Calculated properties

When LiSrAlIn2P4 (P-42m, No. 111) is calculated with DFT (PBE) (remark: doubtful), the hole eff. mass (directional harmonic avg.) is 0.957 mₑ.

As measured, SnO2 (P42/mnm) has an ionisation energy of 7.9 eV. We ran rSCAN on the (100) surface of rutile SnO2 (P42/mnm) (11.9 Å film) and found that its ionisation energy is 8.52 eV.

We ran r2SCAN meta-GGA on SnGe7 (R3m) and found that its length of lattice vector a is 4.097 Å and its c-axis lattice parameter is 40.19 Å.

We ran DFT (PBEsol) on ordered Cs0.25K0.25Na0.5 (P4/mmm, No. 123) and found that its near-Fermi-level density of states (DOS, window half-width ≈ 0.4 eV) is 0.681 states/eV per atom, its max. Γ phonon freq. (computed cell) is 94.78 cm^-1 and its energy relative to the composition-weighted average of CsK3 and CsNa3 in their P4/mmm forms is -1.491 meV atom⁻¹.

We ran DFT (PBEsol) on substitutional Zr on the vanadium site in AuAlV2O7 (C2, No. 5) (site fraction 1/6) and found that its net spin magnetic moment per cell is 1 Bohr magnetons and its maximum site-projected spin moment is 0.345 Bohr magnetons.

We ran HSEsol on the MgHf2O5 (001) surface (Cmcm, No. 63) (film 10.5 angstroms in thickness) and found that its EA is 1.65 eV.

We ran DFT (PBEsol) on the In2GaAs3 (11-20) surface (P3m1, No. 156) (film 8.4 angstroms in thickness) and found that its ionisation energy is 4.95 eV.

When a sheet of In3GaSe3S (Cm) (1 layer) is calculated with HSE06@PBE, the calculated Eg^dir is 2.368 eV.

We ran PET-MAD-S 1.6+D3(BJ) (machine-learned potential) on the YScN2 (100) surface (P4/nmm, No. 129) (film 6.7 angstroms in thickness) and found that its surface energy σ is 2.56 J/m².

We ran DFT (PBE) on the Ti2AgZn (110) surface (P4/mmm, No. 123) (film 6.0 angstroms in thickness) (remark: doubtful: it includes the strain energy of another functional's geometry) and found that its surface energy σ is 1.55 J/m².

We ran PW91 on Na4PdPtAs4 (C2/m, No. 12) (remark: doubtful) and found that its near-Fermi-level density of states (DOS, window half-width ≈ 0.2 eV) is 0.132 states/eV per atom.

When substitutional P on the Se site in WSSe (P-6m2, No. 187) (site fraction 1/8) is calculated with MACE-MPA-0 (machine-learned potential) (remark: doubtful: it includes the strain energy of another functional's geometry), the ΔE_sub is 0.94 eV.

When a two-dimensional structure of InGaSSe (R3m, No. 160) (thickness of 4 layers) is calculated with PBE0@PBE (remark: doubtful), the EA is 4.17 eV.

When a neutral N vacancy (next to 1 Ge and 3 Sn) in ordered Ge0.5Sn2.5N4 (F-43m, No. 216) (28-atom cell, chemical potentials of the pure elements) is calculated with DFT (PBEsol), the formation energy E_f is 1.35 eV.

We ran r2SCAN meta-GGA on half-Heusler NbRuSb and found that its average volume per atom is 19.5 Å³ per atom.

When substitutional F on the O site (site 3 of 4) in ordered Zr0.25Hf0.75O2 (P2/m, No. 10) (site fraction 1/16) is calculated with SevenNet-l3i5 (machine-learned potential), the ΔE_sub is 0.56 eV.

As measured, bulk GaCuO2 (Pna21) has a band gap of 1.47 eV (powder, diffuse reflectance absorption edge). We ran HSE06+D3(BJ) on the 2H-GaCuO2 (10-10) surface (film 5.2 angstroms in thickness) and found that its calculated Eg^dir is 2.832 eV.

When the thortveitite-type indium germanate (110) surface (film 15.9 angstroms in thickness) is calculated with HSE06@PBE, the EA is 5.62 eV.

We ran PBE+D3(BJ) on a two-dimensional structure of MoSTe (R3m, No. 160) (thickness of 2 layers) (remark: doubtful) and found that its ionisation energy is 3.35 eV.

When Y2Ga3Al3N8 (Pm, No. 6) is calculated with DFT (PBEsol), the average distance from Y to its 4 nearest neighbors is 2.177 Å.

We ran r2SCAN meta-GGA on neutral Hf on the Ti site in HfTiMo2Si4 (Pm, No. 6) (calculated in a cell of 32 atoms) (remark: doubtful: the cells may differ in a second way, such as a distortion that only some of them made, so their differences needn't come from the stated change) and found that its near-Fermi-level density of states (DOS, window half-width ≈ 0.4 eV) is 0.521 states/eV per atom.

We ran HSE06+D3(BJ) on Na6AsPS4Se4 (P1) (remark: doubtful: it includes the strain energy of another functional's geometry) and found that its energy relative to the composition-weighted average of Na3PS2Se2 and Na3AsS2Se2 in their P21 forms is 0.700 meV atom⁻¹.

When MnFePtGa (F-43m, No. 216) is calculated with DFT (PBEsol), the magnetization M is 1.25 μ_B/atom.

When a neutral Ni vacancy in Ni2Zn3Si (Fd-3m, No. 227) (24-atom cell, chemical potentials of the pure elements) is calculated with PET-OMat-S (machine-learned potential), the formation energy E_f is 1.52 eV.